Crystal  Space group  Functional  Result  measured
6R-CaSi2  R-3m, rhombohedral  SevenNet-0 (machine-learned potential)  average volume per atom 22.1 Å³/atom  CaSi2 (P-3m1): volume = 22.25 Å³/atom (diffraction)
monoclinic ordered Hf0.5Ti0.5O2  C2/m, monoclinic  GGA-PBE  lowest ω_opt(Γ) (< 0 if imaginary) -158.2 1/cm  -